Computed values

* Li$_{2}$TlAsI$_{6}$ [R$\bar{3}$, No. 148]: r2SCAN+SOC formation energy per atom -0.88 eV per atom
* Cs$_{4}$RbCuO$_{2}$Se [P4/mmm, No. 123]: DFT-HSE06 theoretical direct band gap 2.041 eV
* O [P4$_{2}$/mnm, No. 136], 1.5 GPa: r2SCAN+SOC theoretical electronic band gap 1.76 eV
* InAlP$_{2}$ [I$\bar{4}$2d, No. 122], +3% (001) biaxial strain, out-of-plane dimension fixed: PET-OMat-S (machine-learned potential) ΔE vs. the undeformed cell 19.61 meV per atom, average in-plane stress (tensile positive) 4.197 GPa
* beta-cristobalite SiO2 [I-42d]: DFT-HSE06 atomic volume 15.4 A^3/atom; vs experimental value: SiO2 (P3121): volume 12.58 Å³/atom (diffraction)
* Zn$_{2}$Hg$_{4}$Se$_{3}$S$_{3}$ [P1, No. 1]: DFT-r2SCAN theoretical electronic band gap 0.33 eV
* La$_{2}$SSeH$_{2}$ [P$\bar{3}$m1, No. 164]: DFT-PBEsol orientationally averaged effective hole mass (harmonic average) 0.856 m0, VRH shear modulus G 55.32 GPa, Young's modulus (Voigt–Reuss–Hill average) 135.7 GPa, stiffness matrix element C11 164.9 GPa, stiffness matrix element C12 47.09 GPa
* Ge$_{3}$C [P3m1, No. 156]: DFT-PBEsol stiffness matrix element C13 56.62 GPa, stiffness matrix element C33 228.1 GPa, stiffness matrix element C44 50.12 GPa, ν$_{VRH}$ 0.282, H$_{V}$ (empirical estimate) 7.170 GPa, longitudinal wave speed c$_{L}$ in a polycrystal 5.273 km/s
* TiHfGaAl [Pmmm, No. 47], cell parameters taken from TiNbGaAl: MACE-MPA-0 (machine-learned potential) wavenumber of the lowest-lying optical phonon at the Brillouin zone centre (negative if imaginary) 134.6 cm-1
* PbLaAgSeTe$_{2}$ [Cmcm, No. 63]: DFT-PBEsol transverse acoustic velocity v$_{T}$ in polycrystalline form 1.456 km/s, Debye temperature derived from elastic moduli 159.0 K
* RbK2Br3 [P-3m1]: DFT-r2SCAN atomic volume 37.8 A^3/atom
* RuCu$_{2}$Al$_{2}$ [P3m1, No. 156]: DFT (LDA) average DOS within approximately ±0.2 eV of the Fermi level 0.436 states/eV per atom
* Ni5CuAl4 [P4/mmm]: N12 atomic volume 11.4 A^3/atom
* HgTe [F$\bar{4}$3m, No. 216]: r2SCAN+rVV10 atomic volume 35.0 A^3/atom; vs experimental value: volume 33.50 Å³/atom (diffraction)
* HfCo$_{2}$Cu [P4/mmm, No. 123]: BEEF-vdW total magnetic moment per atom 0.18 μB per atom
* BaMgBiBr [R$\bar{3}$m, No. 166]: DFT-HSE06 theoretical electronic band gap 1.68 eV
* HfMoSi [Ima2]: DFT-PBEsol wavenumber of the lowest-lying optical phonon at the Brillouin zone centre (negative if imaginary) 123.0 cm-1, λ$_{e}$-ph 0.225, average distance an electron travels between collisions at room temperature 6.511 nm
* Ag$_{2}$SnCdCl$_{6}$ [R3, No. 146]: DFT (LDA) (remark: doubtful) orientationally averaged effective hole mass (harmonic average) 1.450 m0
* CaO$_{2}$ [Pna2$_{1}$, No. 33]: DFT-r2SCAN (remark: without LO-TO splitting) top zone-centre optical mode 889 cm-1
* BaAgGaGe$_{2}$ [I$\bar{4}$m2, No. 119]: r2SCAN+SOC average DOS within approximately ±0.2 eV of the Fermi level 0.261 states/eV per atom
* D019 Ni$_{3}$In, +4.5% (11$\bar{2}$0) biaxial strain: PET-OMat-S (machine-learned potential) atomic volume 13.7 A^3/atom
* GaAlP$_{2}$ [P2/m, No. 10]: DFT-r2SCAN wavenumber of the lowest-lying optical phonon at the Brillouin zone centre (negative if imaginary) 81.80 cm-1, mean phonon thermal conductivity κ$_{ph}$ at a temperature of 300 K 36.49 W m-1 K-1, κ$_{l}$,avg (300 K, no isotope scattering) 37.34 W m-1 K-1
* NiCu$_{7}$ [Fm$\bar{3}$m, No. 225], cell parameters taken from PdCu$_{7}$: DFT (LDA) theoretical electronic band gap 0.00 eV
* Nb$_{5}$Si [Cmmm, No. 65]: DFT-r2SCAN atomic volume 17.2 A^3/atom
* hexagonal Mn$_{3}$Sn [P6$_{3}$/mmc, No. 194]: r2SCAN+rVV10 total magnetic moment per atom 2.76 μB per atom
* Ba$_{2}$Ga$_{2}$AlSi [P$\bar{4}$m2, No. 115]: MACE-MPA-0 (machine-learned potential) atomic volume 27.9 A^3/atom
* Al$_{3}$As$_{2}$Sb [I$\bar{4}$m2, No. 119]: PET-OMat-S (machine-learned potential) wavenumber of the lowest-lying optical phonon at the Brillouin zone centre (negative if imaginary) 69.95 cm-1
* Sc$_{3}$Au [Pm$\bar{3}$n, No. 223]: PET-OMat-S (machine-learned potential) formation energy per atom -0.34 eV per atom
* La$_{4}$Te$_{2}$Se$_{2}$HF$_{3}$ [Cm, No. 8]: DFT-PBEsol (remark: doubtful) total (electronic + ionic) dielectric constant 16.7
* Sn$_{2}$Pb$_{3}$Si$_{3}$ [Cmm2, No. 35], +1% (001) biaxial strain, out-of-plane dimension fixed: DFT-PBEsol average DOS within approximately ±0.2 eV of the Fermi level 0.186 states/eV per atom, ΔE vs. the undeformed cell 1.835 meV per atom, average in-plane stress (tensile positive) 0.958 GPa
* La$_{2}$C [P4/mmm, No. 123]: SevenNet-0 (machine-learned potential) wavenumber of the lowest-lying optical phonon at the Brillouin zone centre (negative if imaginary) 44.62 cm-1
* YVS$_{4}$ [I4$_{1}$/amd, No. 141]: DFT (LDA) formation energy per atom -1.38 eV per atom